Computed values

La4O3S3 (P2/m, No. 10) (4.5 GPa) was studied in PBEsol, where its atomic volume equals 20.0 A^3/atom.

Within PET-OMat-S (machine-learned potential), GaAlN2 (P3m1, No. 156) is found to have an atomic volume of 11.2 A^3/atom.

CoNi4Si10 (I4/m, No. 87) (5 GPa) was studied in r2SCAN, where its atomic volume equals 12.4 A^3/atom.

Si4GeC3 (Cm, No. 8) (-1.5% strain applied along the [010] axis) was studied in MACE-MPA-0 (machine-learned potential), where its atomic volume equals 12.8 A^3/atom.

Mg4H7F (Amm2) was studied in PBEsol, where its atomic volume equals 10.2 A^3/atom.

GdNi4B4 (P42/nmc) was studied in PBE+U, where its atomic volume equals 10.1 A^3/atom.

MnN2O6 (Pa-3, No. 205) was studied in PET-OMat-S (machine-learned potential), where its atomic volume equals 13.3 A^3/atom. Experiment gives MnN2O6 (Pa-3) a volume of 11.85 Å³/atom (diffraction).

Mn2FeTe3 (R-3c) (+1.5% biaxial strain in the (0001) plane) was studied in PET-OMat-S (machine-learned potential), where its atomic volume equals 22.1 A^3/atom.

Within CHGNet 0.3.0 (machine-learned potential), niobium arsenide (I4_1md, No. 109) ((001) biaxial strain, ε = +1.2%) is found to have an atomic volume of 17.9 A^3/atom. Measurements on unstrained NbAs (I41md) find a volume of 17.39 Å³/atom (diffraction).

Within PBE+D3(BJ), L10 AuAg (+1.5% strain applied along the [100] axis) is found to have an atomic volume of 17.0 A^3/atom.

NbMnCoAl (F-43m, No. 216) was studied in MACE-MPA-0 (machine-learned potential), where its atomic volume equals 13.3 A^3/atom.

Within PET-MAD-S 1.6+D3(BJ) (machine-learned potential), Sn3TiS4Se4 (P3m1, No. 156) is found to have an atomic volume of 23.5 A^3/atom.

Within PET-MAD-S 1.6 (machine-learned potential), Ba2CuSe3 (P-6) (at 3 GPa) is found to have an atomic volume of 35.2 A^3/atom.

Within LDA, L10 NiCu (P4/mmm, No. 123) ((001) biaxial strain, ε = -0.8%) is found to have an atomic volume of 10.4 A^3/atom.

LiPtIn2 (Fm-3m, No. 225) was studied in r2SCAN, where its atomic volume equals 17.5 A^3/atom.

Within PET-OMat-S (machine-learned potential), Mg3PAs (Pmm2) (+2% biaxial strain in the (001) plane) is found to have an atomic volume of 24.0 A^3/atom.

VTaO4 (P-4m2, No. 115) (4.5 GPa) was studied in PBEsol, where its atomic volume equals 9.6 A^3/atom.

Mo6RhPt (P4/mmm) was studied in PBEsol, where its atomic volume equals 15.0 A^3/atom.

In2GaAlO6 (Cm, No. 8) ((001) biaxial strain, ε = +4.5%) was studied in PBEsol, where its atomic volume equals 12.3 A^3/atom.

niobium diantimonide (C2/m, No. 12) ((010) biaxial strain, ε = -1.2%) was studied in PET-OMAD-S (machine-learned potential), where its atomic volume equals 21.9 A^3/atom. In the lab, unstrained NbSb2 (C2/m) shows a volume of 22.35 Å³/atom (diffraction).

Within PBEsol, TaNbC2 (C2/m, No. 12) is found to have an atomic volume of 11.0 A^3/atom.

Pt4GeSi (P-6m2, No. 187) was studied in SevenNet-0 (machine-learned potential) (remark: doubtful: it relaxed to a cell whose proportions differ from the given one's by over 8%), where its atomic volume equals 15.3 A^3/atom.

CdAs2 (I4122) (+1% biaxial strain in the (001) plane) was studied in PBEsol, where its atomic volume equals 24.8 A^3/atom.

Within SevenNet-0 (machine-learned potential), Mo5CrN6 (C2/m, No. 12) ((001) biaxial strain, ε = -2%) is found to have an atomic volume of 9.7 A^3/atom.